Computed values

As measured, NiBr2 (R-3m) has an ordered moment of 2 μB (for Ni). Calculations on NiBr2 in R-3m with r²SCAN+rVV10 yield a largest atomic spin magnetic moment of 1.536 Bohr magnetons.

With PW91, we obtain for β-Si3N4(0001) surface (7.3 Å thick film) an ionization energy of 5.84 eV.

Calculations on CoFe(100) surface in Cmmm (8.3 Å thick film) with DFT-PBEsol yield a net magnetization of 2.20 Bohr magnetons per atom.

Calculations on a substitutional Nb impurity at the Pt site (Nb_Pt) (next to 6 Te) in PtSeTe in P-3m1 (sublattice concentration 1/8) with DFT-PBE yield an a of 3.806 Å, a c of 13.05 Å, an average bond length at the dopant site (6 nearest neighbors) of 2.808 Å and a change in average atomic volume of 15.62 %.

With revPBE, we obtain for a (100) film of Fe3C (ca. 8 Å thick) a net magnetization of 1.65 Bohr magnetons per atom.

With DFT-PBE, we obtain for Mo3RuSi4 in P-6m2 (remark: doubtful: it includes the strain energy of another functional's geometry) an enthalpy of formation of -0.34 eV/atom.

Calculations on NaCl-type LaAs(110) surface (19.7 Å thick film) with DFT-PBEsol yield a N(E) within ~0.2 eV of EF of 0.227 states/eV per atom.

Calculations on Tl2NiSnTe4 in I-42m with DFT-PBEsol yield an enthalpy of formation of -0.08 eV/atom.

With optB88-vdW, we obtain for a substitutional F impurity at the O site (F_O) in tetragonal GeO2 (sublattice concentration 1/16) (remark: doubtful: it includes the strain energy of another functional's geometry) a substitution energy E_sub of 0.20 eV.

Calculations on a neutral O vacancy (next to 1 Ir and 2 Ti) in TiIrO4 in Cmmm (24-atom cell) with r²SCAN+rVV10 yield a N(E) within ~0.4 eV of EF of 0.408 states/eV per atom.

With DFT-r2SCAN, we obtain for MgHf in R-3m an a of 3.054 Å and a c of 16.20 Å.

With PET-MAD-S 1.6 (machine-learned potential), we obtain for BaSrF4 in Pmn2_1 (remark: without LO-TO splitting) a highest optical phonon frequency at Γ of 359 cm^-1.

Calculations on a (110) film of HgSe (≈9 Å thick, Se → S substitution at the outermost Se sites) with DFT-PBEsol yield an electron affinity of 4.97 eV.

With SevenNet-0 (machine-learned potential), we obtain for Pb6Zn2Se3Te5 in Amm2 an ω_max(Γ) of the simulation cell of 235.1 cm^-1.

Calculations on WMo2C3 in P-6m2 with PET-OMat-S (machine-learned potential) yield an enthalpy of formation of -0.20 eV/atom.

Calculations on InGa2AlO6 in R3 with PBE+D3 yield an enthalpy of formation of -2.06 eV/atom.

Calculations on a substitutional Pb impurity at the In site (Pb_In) (next to 1 In and 3 Se) in a sheet of In3GaSe3S (x_Pb = 16.7%) with DFT-PBE yield a computed widest DOS gap near the Fermi level EF of 0.632 eV and a computed energy gap between occupied and unoccupied states of 0.000 eV.

Calculations on Fe2SeTe(100) surface in Pmmn (7.8 Å thick film) with DFT-PBEsol yield a surface energy of 0.62 J/m^2.

Calculations on In4AlP5(11-20) surface in R3m (4.1 Å thick film) with PET-OMat-S (machine-learned potential) yield a surface energy of 0.49 J/m^2.

With DFT-HSE06, we obtain for a (001) film of OsSe2 (≈9 Å thick, Se → S substitution at the outermost Se sites) an ionization energy of 5.38 eV.

With DFT-PBEsol, we obtain for a substitutional Cl impurity at the Te site (Cl_Te) (next to 1 Cd and 3 Mg) in MgCd3ZnTe5 in Cm (sublattice concentration 1/15) an a of 7.852 Å, a lattice constant b of 4.529 Å, a c of 18.63 Å, an average bond length at the dopant site (4 nearest neighbors) of 2.802 Å and a change in average atomic volume of 0.136 %.

With DFT-r2SCAN, we obtain for a neutral Pb monovacancy (V_Pb) (8-fold site) in Pb3ZrTi2O9 in Pm (periodic cell with 30 atoms) a mean radial shift ⟨Δr⟩ of the defect's first neighbours (negative if inward) of 0.221 Å and a max. displacement of host atoms of 0.722 Å.

With optB88-vdW, we obtain for a substitutional Ta impurity at the Ti site (Ta_Ti) (8-fold site) in Ti7Nb3Si6 in P-62m (x_Ta = 14.3%) a N(E) within ~0.4 eV of EF of 0.829 states/eV per atom.

With optB88-vdW, we obtain for a neutral Ge-on-Si antisite defect (Ge_Si) (4-fold site) in Si2CGe in P3m1 (periodic cell with 36 atoms) a N(E) within ~0.4 eV of EF of 0.176 states/eV per atom.

Calculations on a neutral Sr vacancy in Sr2HfSnO6 in C2/m (30-atom cell) with DFT-r2SCAN yield a mean radial shift ⟨Δr⟩ of the defect's first neighbours (negative if inward) of 0.236 Å and a max. displacement of host atoms of 0.260 Å.

Calculations on a neutral Mo monovacancy (V_Mo) (site 1 of 2) in TiMoN2 in P3m1 (supercell size: 32 atoms, reference: pure elements) with DFT-PBE (remark: doubtful: it includes the strain energy of another functional's geometry) yield an E_form of 1.66 eV.

Calculations on a sheet of CuSbPCl in P3m1 (1 layer) with PBE+D3(BJ) yield an enthalpy of formation of -0.06 eV/atom.

Measurements on undoped ZnTe (F-43m) find a band gap of 2.26 eV (298 K). With DFT-PBE, we obtain for a substitutional Ag impurity at the Zn site (Ag_Zn) in ZnTe (sublattice concentration 1/16) a computed widest DOS gap near the Fermi level EF of 1.161 eV and a computed energy gap between occupied and unoccupied states of 0.000 eV.

With rev-vdW-DF2, we obtain for HfVSe4 in C2/m a N(E) within ~0.2 eV of EF of 0.514 states/eV per atom, a spin polarization near the Fermi level of 72.80 % and a largest atomic spin magnetic moment of 1.193 Bohr magnetons.

Calculations on shandite Rh3Sn2S2 in R-3m with DFT-r2SCAN yield a N(E) within ~0.4 eV of EF of 0.457 states/eV per atom.

Calculations on a neutral O interstitial defect (O_i) in WVS2Se2 in P3m1 (periodic cell with 24 atoms) with DFT-PBE yield a net spin magnetization integrated over the cell of 0.624 Bohr magnetons and a largest atomic spin magnetic moment of 0.301 Bohr magnetons.

With DFT-PBEsol, we obtain for CuAu-ordered AlGaAs2 a ρ of 4.487 g/cc, an average nearest-neighbor distance of 2.456 Å, an average bond length from Ga to its 4 closest atoms of 2.456 Å and an average bond length from Al to its 4 closest atoms of 2.456 Å.